Computed values

| Compound | Space group | System | measured | Functional | Remark | Result |
|---|---|---|---|---|---|---|
| cubic AuInNiRh | F4̄3m | neutral antisite Au on the Ni sublattice, 32 atoms per supercell | - | HSE06 | - | N(E) within ~0.4 eV of E_F 0.274 states/eV per atom |
| tetragonal BPt | I4/mmm | - | BPt (P63/mmc): volume = 9.91 Å³/atom (diffraction) | PBEsol | - | V/N 13.5 Å³ per atom |
| tetragonal CMgScY₂ | P4/mmm | Cd on the Sc site, substituted fraction x = 1/6 | - | HSE06 | - | N(E) within ~0.4 eV of E_F 0.606 states/eV per atom |
| tetragonal O₂V (101) | I4/m | 8.1 Å thick layer | O2V (P21/c): work function = 4.81 eV | LDA | - | work function 5.64 eV |
| orthorhombic ordered LaAu₂Ga₁.₅Al₀.₅ | C222 | Pd on the Au site (site 2 of 3), substituted fraction x = 1/12 | - | r2SCAN-L | - | N(E) within ~0.4 eV of E_F 0.521 states/eV per atom |
| tetragonal AgAl₅Ti₄ (110) | P4/mmm | 4.0 Å thick layer | - | r2SCAN+D3(BJ) | - | work function 3.98 eV |
| hexagonal Ni₂SrZn₃ | P6/mmm | - | - | r2SCAN-L | - | N(E) within ~0.4 eV of E_F 0.505 states/eV per atom |
| tetragonal As₂CaY₂ (100) | P4/mbm | 11.6 Å thick layer | - | r2SCAN+D3(BJ) | - | surface energy per unit area 1.62 J/m2 |
| monoclinic ordered W₀.₅Mo₀.₅Si₀.₅Ge₁.₅ (010) | Cm | 9.8 Å thick layer | - | r2SCAN+SOC | - | work function 4.84 eV |
| monoclinic SeSr₆Te₅ | C2/m | - | - | BLYP | - | calculated E_g 1.90 eV |
| tetragonal Au₂Zr | I4/mmm | - | - | HSE06 | - | N(E) within ~0.2 eV of E_F 0.344 states/eV per atom; mean Fermi velocity ⟨v_F⟩ 2.535 10⁵ m/s |
| rhombohedral Al₃Hf₂Ir | R3̄m | neutral antisite Al on the Hf sublattice, vs. pure elements, 24 atoms/cell | - | rSCAN | doubtful: it includes the strain energy of another functional's geometry | formation enthalpy 1.34 eV |
| Ge2SbTe4 | C2/m | (110) surface, 3.9 Å film | - | r2SCAN+SOC | - | N(E) within ~0.2 eV of E_F 0.470 states/eV per atom |
| hexagonal Mo₃Se₈Ti | P6̄m2 | neutral native Ti interstitial, 36 atoms per supercell | - | r2SCAN+D3(BJ) | doubtful: the cells may differ in a second way, such as a distortion that only some of them made, so their differences needn't come from the stated change | N(E) within ~0.4 eV of E_F 0.363 states/eV per atom |
| tetragonal Al₂CdSc | I4/mmm | - | - | PBEsol | - | heat of formation -0.34 eV per atom |
| Rb3RhH6 | Fm-3m | (110) surface, 9.1 Å film | - | optB86b-vdW | - | calculated E_g 1.43 eV |
| cubic Fe₉S₈ | Fm3̄m | - | - | PBEsol | doubtful | magnetization M 0.48 μB per atom |
| M-type LuO₄Ta | - | Mn on the Lu site, substituted fraction x = 1/4 | - | r2SCAN+rVV10 | - | total spin magnetic moment of the cell 4 μ_B; maximum spin magnetic moment on a single atom 3.469 μ_B |
| orthorhombic C₃Si₂Ti | Imm2 | Al on the Si site, substituted fraction x = 1/10 | - | MS0 | - | energy of substitution 1.46 eV |
| Ga5AlP5As | P3m1 | Si substituting for P (site 1 of 5), 1 in 15 | - | HSE06 | doubtful: it includes the strain energy of another functional's geometry | energy of substitution 2.11 eV |
| Ni3AgAl4 | R3m | (11-20) surface, 6.8 Å film | - | r²SCAN | - | magnetization M 0.25 μB per atom |
| tetragonal AuCu₆Pt | P4/mmm | Ni on the Pt site, substituted fraction x = 1/4 | - | SOGGA | - | N(E) within ~0.4 eV of E_F 0.319 states/eV per atom |
| monoclinic InSTe (110) | P2₁/c | 8.4 Å thick layer | - | r²SCAN | doubtful | work function 5.14 eV |
| rhombohedral BaS₈Ti₄ | R3̄m | neutral missing Ti atom (site 1 of 2), 26 atoms per supercell | - | HSE03 | - | N(E) within ~0.4 eV of E_F 0.356 states/eV per atom |
| orthorhombic BeCd₂Te₃ | Cmc2₁ | - | - | EV93 | - | electron band mass 0.15 m_0 |
| rhombohedral Lu₃Pd₄ | R3̄ | neutral missing Pd atom (site 3 of 3), 28-atom supercell, Lu-rich conditions | - | PET-OMAD-S (machine-learned potential) | - | formation enthalpy -0.04 eV |
| tetragonal Ir₉Mn₂Rh | P4/mmm | Zn on the Rh site, substituted fraction x = 1/4 | - | PBEsol | - | N(E) within ~0.4 eV of E_F 0.959 states/eV per atom; DOS spin polarization near E_F 17.30 %; maximum spin magnetic moment on a single atom 2.069 μ_B |
| AlIn3O6 | Imm2 | - | - | r²SCAN | - | electron band mass 0.23 m_0 |
| trigonal FeGe₂In₃Sc₃ | P31m | - | - | r2SCAN+rVV10 | - | N(E) within ~0.4 eV of E_F 0.387 states/eV per atom |
| ScAu3 | Pmmn | - | - | WC | - | N(E) within ~0.2 eV of E_F 0.411 states/eV per atom; G_H 49.64 GPa; modulus of elasticity (Hill average) 133.8 GPa; ν_H 0.348; longitudinal wave velocity of the polycrystalline aggregate 3.773 km s⁻¹; v_t (polycrystal) 1.822 km s⁻¹ |
| orthorhombic GeSi₂ | Fmmm | Ga on the Ge site (next to 2 Ge and 2 Si), substituted fraction x = 1/12 | - | HSE06 | - | calculated largest E_g near the Fermi energy 0.382 eV; calculated gap between the highest occupied and lowest unoccupied levels 0.000 eV |
| orthorhombic ordered Sc₂Zn₃Si₀.₅Ge₀.₅ | Fmm2 | - | - | PBEsol | - | heat of formation -0.51 eV per atom |